Compound & Symmetry & Case & expt. & Method & Result \\
\hline
Ga3Nb5 & I4/mcm & - & formation enthalpy = -212 kJ/mol, or -0.2747 eV/atom (powder, high-temperature direct synthesis calorimetry) & revTPSS & formation energy -0.42 eV/atom \\
La4Cu2O & I4/mmm & (213) surface & - & r2SCAN+rVV10 & work function 2.78 eV \\